{"compound": "MnHg2F6", "space_group": "P42/mnm", "method": "r2SCAN meta-GGA", "largest on-site spin moment [μB]": 4.580}
{"compound": "La2AlNiO6", "space_group": "P4/mmm", "system": "-0.5% biaxial strain in the (001) plane", "method": "DFT (PBEsol)", "remark": "doubtful", "largest on-site spin moment [μB]": 0.171}
{"compound": "NaMn4AgO8", "space_group": "Pc", "method": "r2SCAN meta-GGA", "largest on-site spin moment [μB]": 3.760}
{"compound": "Cr3CBi", "space_group": "Cmcm", "method": "DFT (PBE)", "largest on-site spin moment [μB]": 1.740}
{"compound": "MgMn2Se4", "space_group": "Fd-3m", "method": "HSE03", "remark": "doubtful: the run may have ended in a false, metastable or unconverged electronic or spin state", "largest on-site spin moment [μB]": 2.233}
{"compound": "MnHfSr2O6", "space_group": "P4/mmm, tetragonal", "method": "PBE+U", "remark": "not the ground state", "largest on-site spin moment [μB]": 3.382}
{"compound": "CrVMgO4", "space_group": "C2/c, monoclinic", "method": "r2SCAN meta-GGA", "largest on-site spin moment [μB]": 2.840}
{"compound": "VTiHf2O8", "space_group": "P2/m, monoclinic", "system": "strained +4.5% in shear between [001] and [010]", "method": "rSCAN", "largest on-site spin moment [μB]": 1.020}
{"compound": "FeBi2LaO6", "space_group": "R3, rhombohedral", "method": "DFT-LDA", "largest on-site spin moment [μB]": 4.073}
{"compound": "Nb2NiMg2O8", "space_group": "C2/c, monoclinic", "method": "PBE+U", "largest on-site spin moment [μB]": 1.800}
{"compound": "Eu2Mg3Sb4", "space_group": "Cmce, orthorhombic", "method": "PBE+U", "largest on-site spin moment [μB]": 6.730}
{"compound": "MoFeSr4O8", "space_group": "Cmmm, orthorhombic", "method": "PBE+U", "largest on-site spin moment [μB]": 4.280}
{"compound": "MnKAsO4", "space_group": "Pna2_1, orthorhombic", "method": "PBE+U", "largest on-site spin moment [μB]": 4.610}
{"compound": "Cr2TlSrF11", "space_group": "I4/m, tetragonal", "method": "PBE+U", "largest on-site spin moment [μB]": 2.930}
{"compound": "Bi2FeGaO6", "space_group": "R3", "method": "revPBE", "largest on-site spin moment [μB]": 3.923}
{"compound": "EuGeS3", "space_group": "P-1, triclinic", "method": "PBE+U", "largest on-site spin moment [μB]": 6.740}
{"compound": "VLiBr4", "space_group": "I4_1md, tetragonal", "method": "DFT (PBE)", "largest on-site spin moment [μB]": 1.854}
{"compound": "VLi6KO6", "space_group": "R-3m, rhombohedral", "method": "r2SCAN meta-GGA", "largest on-site spin moment [μB]": 0.000}
{"compound": "rhombohedral FeBiO3", "method": "rSCAN", "largest on-site spin moment [μB]": 3.935, "expt.": "ordered moment = 3.8 μB (for Fe, approximate)"}
{"compound": "IrCdSr3O6", "space_group": "R-3c, rhombohedral", "system": "biaxially strained by +1.6% in the (0001) plane", "method": "HSEsol", "largest on-site spin moment [μB]": 0.465}
{"compound": "ZnMnSe2", "space_group": "P3m1, trigonal", "system": "(11-20) in-plane biaxial strain of -2.4%, no out-of-plane cell relaxation", "method": "AM05", "largest on-site spin moment [μB]": 4.613, "energy relative to the unstrained structure [meV per atom]": 11.72, "avg. in-plane stress (+ = tension) [GPa]": -3.354}
{"compound": "Zn2BiCo3O8", "space_group": "R-3m", "method": "PBE+U", "largest on-site spin moment [μB]": 2.570}
{"compound": "rutile NiF2", "system": "uniaxial ε_[110] = +1.6%, ε⊥ = 0", "method": "DFT (PBEsol)", "largest on-site spin moment [μB]": 1.619, "energy relative to the unstrained structure [meV per atom]": 1.400, "σ_uniaxial (tensile > 0) [GPa]": 3.475, "expt.": "unstrained NiF2 (tetragonal, P42/mnm): ordered moment = 2 μB (for Ni, 23 K)"}
{"compound": "FeCoGe2", "space_group": "P21", "system": "on the lattice of FeCoSi2", "method": "DFT (PBEsol)", "largest on-site spin moment [μB]": 0.714}
{"compound": "KEuFe4As4", "space_group": "P4/mmm", "method": "PBE+U", "largest on-site spin moment [μB]": 6.730}
{"compound": "FeGaO3", "space_group": "R3c, rhombohedral", "system": "at the lattice parameters of InFeO3", "method": "DFT (PBEsol)", "largest on-site spin moment [μB]": 4.010, "expt.": "unstrained FeGaO3 (Pna21): ordered moment = 4.5 μB (for Fe, Fe2 site)"}
{"compound": "CdFeTe3O8", "space_group": "C2", "method": "r2SCAN meta-GGA", "largest on-site spin moment [μB]": 3.650}
{"compound": "MnHI", "space_group": "P6_3/mmc, hexagonal", "method": "BLYP", "largest on-site spin moment [μB]": 4.313}
{"compound": "MnTi2Li2O7", "space_group": "P2_1/m, monoclinic", "method": "r2SCAN meta-GGA", "largest on-site spin moment [μB]": 2.810}
{"compound": "Mn2OSe", "space_group": "P-4m2, tetragonal", "method": "RPBE", "largest on-site spin moment [μB]": 3.982}
{"compound": "LiSrMn2F11", "space_group": "I4/mcm", "method": "PBE+U", "largest on-site spin moment [μB]": 2.950}
{"compound": "NiAs-type CrSb", "system": "spins antiparallel between neighbouring (0001) planes", "method": "r2SCAN meta-GGA", "largest on-site spin moment [μB]": 3.399, "E − E(FM start) [meV per Cr atom]": -74.19, "expt.": "CrSb (hexagonal, P63/mmc): ordered moment = 2.7 μB (for Cr, neutron diffraction)"}